DFT results

1. w-BAs: PET-OMAD-S (machine-learned potential) volume per atom 13.7 Å³ per atom; vs lab value: BAs (F-43m): volume 13.63 Å³/atom (diffraction)
2. ordered Sr0.5Ca0.5Cd (Amm2): LDA (remark: doubtful: it relaxed to a cell whose proportions differ from the given one's by over 8%) volume per atom 28.4 Å³ per atom